Calculated properties

## tellurium (Te) (Pm-3m), biaxially strained by +0.75% in the (110) plane
DFT (PBE) results
volume: 33 Å³/atom
measured: unstrained Te (P3221): volume = 33.77 Å³/atom (diffraction)

## TiGeO4 (F-43m)
MACE-MPA-0 (machine-learned potential) results
volume: 23 Å³/atom